First-principles data

r²SCAN+rVV10 gives hexagonal Au2HgSn3 in P63/mcm, hexagonal a mean absorption of a small sphere in water from 700 to 1350 nm of 2.5 μm² per μm³ and a mean absorption of a small sphere in water from 400 to 700 nm of 10.7 μm² per μm³.

r2SCAN gives BaSrO2 in Pmmn a density of 5.55 g/cm³, an energy above competing phases of 22 meV/atom and a cohesive energy of 5.22 eV/atom.

PBEsol, Reuss's bound at 300 K gives rhombohedral C2NbZr in R-3m, rhombohedral a Reuss bulk modulus at 300 K by PBEsol of 270 GPa.

r²SCAN+rVV10 predicts that monoclinic BaCaF8 in P2/m, monoclinic has a magnetic moment of 0.00 μB/atom.

r²SCAN+rVV10, averaged at 300 K predicts that β-bismuth monoiodide in C2/m, monoclinic has a mean hole mass of 0.78 mₑ.

PBEsol, quasi-harmonic to first order predicts that rock-salt nickel hydride has a mean linear thermal expansion at 300 K by PBEsol of 17.9 10⁻⁶/K and a mean Grüneisen parameter at 300 K by PBEsol of 2.40.

Boltzmann equation in r²SCAN gives alpha-triphosphorus pentanitride in C2/c, monoclinic a share of the lattice thermal conductivity that is tunnelling between modes at 300 K by the Boltzmann equation in r2SCAN of 6 %, a mean lattice thermal conductivity in r2SCAN at 300 K of 8.92 W/(m K), a ratio of the best direction's lattice thermal conductivity to the worst's at 300 K by the Boltzmann equation in r2SCAN of 1.76, a lattice thermal conductivity in its worst direction at 300 K by the Boltzmann equation in r2SCAN of 7.12 W/(m K) and a mean width of the phonons, as a share of their frequency, at 300 K by the Boltzmann equation in r2SCAN of 1.5 %.

LDA gives SrPtCd in P-62m a volume of 22.5 Å³/atom. When SrPtCd (Pnma) is measured, the volume is 24.41 Å³/atom (298 K, diffraction).